First-principles data

MgZnO2 (space group R3m, rhombohedral) by PBE0@PBE => computed min. direct gap 4.072 eV [observed: MgZnO2 (alloy, P63mc): band gap 4.5 eV (film)]
Pb2ZrTiO6 (space group P4mm, tetragonal) by vdW-DF-C09 => computed min. direct gap 2.668 eV
Rb2InCuCl6 (space group Fm-3m, cubic) by r²SCAN (remark: doubtful: the gap is so narrow that the bands may be crossed or inverted) => computed min. direct gap 0.102 eV
CdVBiO6 (space group P-1, triclinic) by PBEsol0 => computed min. direct gap 2.878 eV
SnSiO4 (space group P21/c, monoclinic), uniaxial [100] strain of +2% by HSE06@PBE => computed min. direct gap 3.871 eV
InGa2AlP4 (space group P-4m2, tetragonal), uniaxial [001] strain of +4.5% by HSE06@PBE => computed min. direct gap 2.118 eV
Sc2BN3 (space group P-3m1, trigonal) by HSEsol => computed min. direct gap 2.751 eV
Bi4Se3Te3 (space group Pm, monoclinic), +1% biaxial strain parallel to (001) by HSE06 => computed min. direct gap 1.107 eV
Sr2ZrPbO6 (space group P4/mmm, tetragonal) by TPSS => computed min. direct gap 2.663 eV
hexagonal diamond Si, +1.5% biaxial strain parallel to (0001) by GW (G0W0 from LDA) => computed min. direct gap 1.333 eV [observed: unstrained Si (Fd-3m): smallest direct gap 3.3 eV (approximate direct optical transition threshold)]
K5NaS3 (space group P-62m, hexagonal) by PBEsol+D3(BJ) => computed min. direct gap 1.398 eV
NaMgP (space group P63mc, hexagonal) by r²SCAN => computed min. direct gap 1.323 eV
Al2InGaO6 (space group P-6m2, hexagonal) by r²SCAN => computed min. direct gap 2.467 eV
InGa3N4 (space group Pm) by MS2 => computed min. direct gap 0.810 eV [observed: In0.25Ga0.75N (alloy, wurtzite, P63mc): band gap 2.71 eV (film, spectroscopic ellipsometry)]
MgTe (space group F-43m, cubic) by GW (G0W0 from PBE) => computed min. direct gap 3.852 eV [observed: band gap 3.4 eV (zincblende, direct, low temperature)]
Zn2SSe (space group P-4m2, tetragonal), -1.5% biaxial strain parallel to (110) by PBE+D3(BJ) => computed min. direct gap 1.641 eV
Mg3B2O6 (space group Pnnm, orthorhombic) by HSE06@PBE => computed min. direct gap 7.631 eV
InGa2Al3N6 (space group P3m1, trigonal) by HSE06@PBE => computed min. direct gap 2.336 eV
InGa2N3 (space group P3m1) by HSE06 => computed min. direct gap 1.420 eV
In2GaAlO6 (space group P-6m2, hexagonal), +2% (11-20) biaxial strain, out-of-plane dimension fixed by HSE06@PBE => computed min. direct gap 3.400 eV
Ge3Si7 (space group Cm), -1.6% uniaxial strain along [010] by r²SCAN => computed min. direct gap 0.809 eV
MgH4O2Cl2 (space group C2/m, monoclinic), +1.12% shear, axes [001] and [010] by HSE06 => computed min. direct gap 6.908 eV
Al6PAs2Sb3 (space group P3m1, trigonal), +2.25% (0001) biaxial strain, out-of-plane dimension fixed by PBE0 => computed min. direct gap 1.683 eV
cubic double perovskite Sr2CdWO6 (space group Fm-3m), at 2 GPa by r²SCAN => computed min. direct gap 3.554 eV
hexagonal WO3 (space group P6/mmm, hexagonal) by GW (G0W0 from PBE) => computed min. direct gap 1.912 eV [observed: WO3 (P21/c): smallest direct gap 3.5 eV (direct optical gap, photoelectrochemical)]
PbBr2 (space group Cmce), +2% biaxial strain in the (001) plane by PBE0@PBE => computed min. direct gap 4.152 eV [observed: unstrained PbBr2 (Pnma): band gap 4.1 eV (8 K, two-photon excitation spectroscopy)]
KLiMoO4 (space group Cm, monoclinic) by HSE06@PBE => computed min. direct gap 5.878 eV
KZnP (space group P63/mmc, hexagonal) by HSE06@PBE => computed min. direct gap 1.673 eV
antiferrodistortive SrTiO3, uniaxial [001] strain of +1.5% by PBEsol => computed min. direct gap 1.956 eV [observed: unstrained SrTiO3 (perovskite, I4/mcm): band gap 3.26 eV (single crystal, 3 K, optical absorption)]
Cu3AsS4 (space group Pmn21, orthorhombic), +1.5% (001) biaxial strain, out-of-plane dimension fixed by HSE06 => computed min. direct gap 0.574 eV [observed: unstrained Cu3AsS4 (Pmn21): smallest direct gap 1.44 eV (optical and photocurrent spectra)]
MgCdZn2Te4 (space group Cm, monoclinic), -1.5% biaxial strain parallel to (001) by HSE06@PBE => computed min. direct gap 2.005 eV
GaAl2N3 (space group Cm, monoclinic), 39% unlike-species pairs, Cm ordering by PBE+D3 => computed min. direct gap 3.169 eV [observed: GaAl2N3 (alloy, P63mc): band gap 4.87 eV (film, optical transmittance and reflectance)]